Computed values

At the r²SCAN level, Ag2ZrF8 (I422, no. 97) shows a largest atomic moment of 0.58 μB, a magnetisation of 0.00 T and a lead of parallel spins over the best other order of -6 meV per magnetic atom.
At the r2SCAN+U+rVV10 level, MnV3(OH)12 (Pc) (remark: the magnetic order is undecided) shows a largest atomic moment of 3.36 μB and a magnetisation of 0.51 T.
Measurements on PbCrO3 (Pm-3m) find an ordered moment of 1.9 μB (for Cr, neutron diffraction). At the r2SCAN+U+rVV10 level, PbCrO3 (R3c) shows a largest atomic moment of 2.17 μB, a magnetisation of 0.43 T, a size of the spin polarisation at Fermi level of 45 % and a lead of parallel spins over the best other order of 59 meV per magnetic atom.
At the r²SCAN level, NdFeRh3B (P6/mmm, no. 191) (remark: 4f moments left out) shows a largest atomic moment of 3.33 μB, a magnetisation of 0.50 T, a size of the spin polarisation at Fermi level of 25 % and a lead of parallel spins over the best other order of 18 meV per magnetic atom.